First-principles data

Task: estimate the vdW-DF2 result for magnesium titanium trioxide [Cmc21, no. 36].
Answer: mean atomic volume 11 Å³ per atom
Measurements on MgTiO3 (R-3) find a volume of 10.25 Å³/atom (diffraction).

Task: estimate the rev-vdW-DF2 result for Rb2TaSCl5 [I4mm, no. 107].
Answer: mean atomic volume 28 Å³ per atom

Task: estimate the r2SCAN+rVV10 result for dinickel silicide [Fm-3m, no. 225] (constrained to the Ir2Si lattice).
Answer: net magnetization 0.1 μ_B/atom

Task: estimate the SCAN result for BaZn3Si [I4mm, no. 107].
Answer: theoretical bandgap energy 0.0 eV